Calculated properties

Calculations on CoRuSi2 in P4/mmm with r²SCAN yield a formation energy of -0.46 eV atom⁻¹.

With r²SCAN+rVV10, we obtain for the (110) facet of In2GaN3 in Cmc2_1 a γ_surf of 1.85 J/m².

With HSE, we obtain for InRh3S6 in I4_1/amd a calculated Eg of 1.38 eV.

Calculations on TlAgGeTe3 in Cc with r²SCAN yield a volumetric mass density of 6.04 g/cm^3, a decomposition energy ΔEd (compound minus competing phases) of 69 meV atom⁻¹ and a cohesive energy of 2.71 eV atom⁻¹.

Calculations on CaGdTiTaO7 in Imma with r²SCAN with the gap of HSE06, with independent particles yield an extinction coefficient κ of the film at a wavelength of 193 nm of 1.02 and a thin-film refractive index (n) at λ = 193 nm of 2.30.

Calculations on Al7Sn2GeSiSb7 in P3m1 with r²SCAN+rVV10 yield a formation energy of -0.15 eV atom⁻¹.

Calculations on Ti2Nb2C3Cl2 in P-3m1 with GGA-PBEsol yield a logarithmic average phonon frequency ω_log of 28.9 meV, a λL (clean limit) of 69 nm, an intrinsic coherence length ξ0 of 219 nm, a relative spread of the superconducting gap Δk across the Fermi surface of 32 % and a λ⟨ω²⟩ of 770 meV².

Calculations on MgP4Te in P2_1 with r²SCAN+rVV10 yield a calculated Kane energy at the minimum direct band gap of 1.02 eV.

Calculations on HgTi2O5 in P-1 with HSE06, on the structure from r²SCANh yield an optical dielectric constant ε∞ calculated with HSE06 of 4.83.

Calculations on β-NaFeO2-type cadmium germanium nitride (temperature: 300) with Boltzmann equation in r²SCAN yield an isotropic average of the lattice thermal conductivity at 300 K at the r2SCAN level of 26.0 W m-1 K-1, a minimum over directions of the lattice thermal conductivity κl at 300 K from r2SCAN Boltzmann transport of 23.47 W m-1 K-1, a r2SCAN Boltzmann-transport lattice thermal conductivity anisotropy (highest/lowest direction) at 300 K of 1.17, an average frequency-normalised phonon linewidth at 300 K (Boltzmann transport, r2SCAN) of 0.74 % and a relative coherence contribution to the lattice thermal conductivity at 300 K (BTE, r2SCAN) of 0.51 %.

Measurements on CuGeO3 (Pmma) find a volume of 11.98 Å³/atom (diffraction). With r²SCAN+U, we obtain for copper germanate (CuGeO3) in P2_1/c a mean atomic volume of 10.2 Å3/atom.

With r²SCAN+rVV10, we obtain for the (100) facet of Nb5AlSb2 in I4/mcm an electron work function of 4.24 eV.

In the lab, Mg2GeSe4 (Pnma) shows a band gap of 2.02 eV (orthorhombic, single crystal). With HSE, we obtain for olivine-type Mg2GeSe4 a calculated Eg of 2.41 eV.

With r²SCAN, we obtain for MgFe2As2 in P2/c a shear modulus of elasticity of 31 GPa and an elastic modulus of 81 GPa.

Calculations on Cd2ZnInGaAs2Se2S in Cm with r²SCAN yield an ion-clamped dielectric constant (r²SCAN) of 8.35.

As measured, BaTi4O9 (Pmmn) has a density of 4.6 g/cm³ (pycnometric). With r²SCAN, we obtain for barium tetratitanate (BaTi4O9) in Pmmn a volumetric mass density of 4.50 g/cm^3, a decomposition energy ΔEd (compound minus competing phases) of 9 meV atom⁻¹ and a cohesive energy of 6.67 eV atom⁻¹.

With r²SCAN, we obtain for the (10-11) surface of 15R-ZnS in R3m a γ_surf of 0.62 J/m².

With r²SCAN, we obtain for Ba3SrCa4 in Im-3m a formation energy of 0.02 eV atom⁻¹.

Calculations on Pb3BiTe2 in P-3m1 with r²SCAN+rVV10 yield a hyperbolic bandwidth of 0.00 eV, a metric chroma (C*) of 1, a CIELAB L* of 90, a redness (a*) of -1, a CIE 1976 colour parameter b* of 0.0 and a smallest principal value of ħω_p of 3.47 eV.

With r²SCAN+DMFT at 600 K with a fixed double counting, we obtain for VPd2 in Immm (double counting: fixed, bands: r2scan, kelvin: 600) (remark: with mostly assumed scattering) a paramagnetic-state electron thermal conductivity at 600 K from dynamical mean-field theory of 39.9 W m-1 K-1.

With a learned potential, on a structure that the potential relaxed and DFT didn't, we obtain for Zr3Pt2CuSn3 in P3m1 an equilibrium volume V0 from ML force field relaxation only (no DFT relaxation) of 20.63 Å3/atom, a MLFF formation energy E_form of the MLFF-optimised structure without DFT re-optimisation of -0.823 eV atom⁻¹ and a MLIP energy above competing phases (MLIP-relaxed structure, no DFT relaxation) of 69 meV atom⁻¹.

With r²SCAN, we obtain for the (221) surface of YbSn3 in Pm-3m an electron work function of 3.82 eV.

With GGA-PBEsol, we obtain for the (101) surface of NaCaHgAlS4 in Pc a γ_surf of 0.36 J/m².

With r²SCAN, we obtain for K3TaNb2(BO3)6 in P-1 an ion-clamped dielectric constant (r²SCAN) of 3.33.